DFT (PBEsol) gives the (100) surface of BaPt2GeBi (space group P21/m) (19.1 Å film) an E_surf of 0.71 J/m2.

PET-OMat-S+D3(BJ) (machine-learned potential) gives Pt on the Rh site (Pt_Rh) in ScRhTe (space group F-43m) (1/8 substitution) a substitution energy E_sub of 0.40 eV.

mBEEF predicts that Ta on the Y site (Ta_Y) (15-fold site) in Mn5Si3-type Y5Si3 (1/20 substitution) (remark: doubtful: it includes the strain energy of another functional's geometry) has a substitution energy E_sub of 2.50 eV.

PBEsol+SOC gives URhSn (space group P-62m) a density of states N(E) averaged over approximately EF ± 0.4 eV of 1.778 states/eV per atom, a maximum site-projected spin moment of 1.729 Bohr magnetons and a largest single-atom μ_orb (magnitude) of 2.361 Bohr magnetons. When URhSn (P-62m) is measured, the ordered moment is 2.1 μB (for U, neutron scattering).

DFT (PBEsol) predicts that Ag substituting for Zn (site 1 of 2) in BeZn3O4 (space group Pmn21) (1 in 12) has a substitution energy E_sub of 3.77 eV.

PET-OMat-S (machine-learned potential) gives PtGaSi (space group P4/nmm) an atomic volume of 17.3 Å³/atom.

HSE06 hybrid DFT predicts that the (110) surface of Heusler ScPd2In (space group Fm-3m) (4.6 Å film) has a density of states N(E) averaged over approximately EF ± 0.2 eV of 0.412 states/eV per atom.

DFT (PBEsol) gives La4AlGa3 (space group C2/m) a density of states N(E) averaged over approximately EF ± 0.4 eV of 0.634 states/eV per atom, a VRH shear modulus G of 36.27 GPa, an aggregate Young's modulus Y (VRH) of 90.77 GPa, an ω_max(Γ) of the simulation cell of 262.2 1/cm, an energy of mixing ΔE_mix (reference states: LaAl and LaGa, both in space group Cmcm) of -15.97 meV atom⁻¹ and a Poisson's ratio (Voigt–Reuss–Hill average) of 0.251.

MS2 gives a free-standing 2D crystal of alpha-SnSe (space group Pnma) (2-layer) a conduction-band effective mass of 0.18 m₀.

HSE06 hybrid DFT predicts that a neutral vacancy on the Pb sublattice (V_Pb) (next to 3 S and 3 Se) in Pb7SnS6Se2 (space group P-1) (pure-element reservoirs, 32-atom supercell) has a defect formation energy of 1.23 eV.

r2SCAN meta-GGA gives the (001) surface of SrAg2AlSe4 (space group I222) (11.7 Å film) a work function φ of 5.84 eV.

PET-OMAD-S (machine-learned potential) predicts that La5Pt2 (space group C2/c) has an atomic volume of 28.6 Å³/atom.

HSE06 hybrid DFT predicts that Ca2Zn3 (space group Immm) has a density of states N(E) averaged over approximately EF ± 0.2 eV of 0.465 states/eV per atom.

DFT-LDA gives ordered Rb0.2Na0.8I (space group C2/m) (remark: doubtful: it includes the strain energy of another functional's geometry) a formation energy per atom of -1.68 eV/atom.

r2SCAN+rVV10 gives a free-standing 2D crystal of VTeSe4 (space group P-1) (2-layer) a work function φ of 5.15 eV.

r2SCAN meta-GGA gives Zr on the Ti site (Zr_Ti) (site 1 of 2) in Ti4BiN2S (space group P-6m2) (1/16 substitution) an a-axis lattice constant of 3.264 Å, a c of 12.09 Å, a mean dopant-site bond length (CN = 3) of 2.248 Å and a lattice volume change on a per-atom basis of 1.457 %.

DFT-LDA gives NaTaO3 (space group R3c) a formation energy per atom of -3.00 eV/atom. In experiments on NaTaO3 (orthorhombic perovskite, Pnma), the formation enthalpy is -2.856 eV/atom (powder, 298 K, oxide melt solution calorimetry with thermochemical cycle).

PET-OMat-S (machine-learned potential) gives Zr5C4N (space group Immm) a minimum optical phonon frequency ω_min at the Γ point (imaginary modes negative) of 133.4 1/cm.

DFT (PBEsol) predicts that the (11-20) face of TiPdGe (space group P-6m2) (8.5 Å thick film) has an E_surf of 1.89 J/m2.

DFT (PBEsol) predicts that the (100) face of Co2Pt (space group Pnma) (7.7 Å thick film) has a work function φ of 4.74 eV.

r2SCAN+D3(BJ) predicts that the (101) face of TiRu3Al2 (space group P4/mmm) (11.4 Å thick film) has a theoretical E_gap of 0.00 eV.

HSE06 hybrid DFT predicts that the (11-20) surface of K2PbSnAs2 (space group P3m1) (8.4 Å film) has an average nearest-neighbor distance of 2.873 Å, a vertical distance between the film's topmost and bottommost nuclei of 7.381 Å and a shortest interatomic distance d_min of 2.606 Å.

DFT (PBEsol) predicts that the (11-20) face of K3Cl2I (space group P-3m1) (6.9 Å thick film) has a theoretical E_gap of 3.55 eV.

MACE-MPA-0 (machine-learned potential) gives SbAsN2O2 (space group P1) a K0 of 17 GPa.

r2SCAN+SOC predicts that Pb on the Si site (Pb_Si) in VSi2 (space group I4/mmm) (1/18 substitution) has a substitution energy E_sub of 3.60 eV.

HSE06 hybrid DFT predicts that Zr substituting for Hf in MgHf2Ga9 (space group P4/mmm) (1 in 8) (remark: doubtful: it includes the strain energy of another functional's geometry) has a substitution energy E_sub of -0.49 eV.

DFT (PBEsol) gives Cs2Rb2K4PdPt3Te8 (space group P1) (remark: doubtful) a conduction-band effective mass of 0.48 m₀.

WC predicts that Si on the As site (Si_As) in Cu3As2O8 (space group P-1) (1/4 substitution) (remark: not the ground state; doubtful: the moment doesn't fit the electron count, so bands are partly filled on this k-mesh) has a total magnetic moment per cell of 1.869 Bohr magnetons and a maximum site-projected spin moment of 0.521 Bohr magnetons.

DFT (PBEsol) predicts that Mg2SiO4 (space group P-3m1) has a formation energy per atom of -2.83 eV/atom. Measurements on Mg2SiO4 (Pnma) find a formation enthalpy of -2174 kJ/mol, or -3.2189 eV/atom (298 K).

r2SCAN meta-GGA predicts that a neutral Te vacancy (site 3 of 4) in Th7Te12 (space group P-6) (38-atom cell) has a density of states N(E) averaged over approximately EF ± 0.4 eV of 0.436 states/eV per atom.

HSE06 hybrid DFT gives the (010) face of Ru2PtCuAl2 (space group Cmmm) (12.6 Å thick film) (remark: doubtful: it includes the strain energy of another functional's geometry) an E_surf of 2.63 J/m2.

r2SCAN meta-GGA predicts that Ti on the Y site (Ti_Y) in A-type Y2O3 (space group P-3m1) (1/18 substitution) has a total magnetic moment per cell of 1 Bohr magnetons and a maximum site-projected spin moment of 0.746 Bohr magnetons.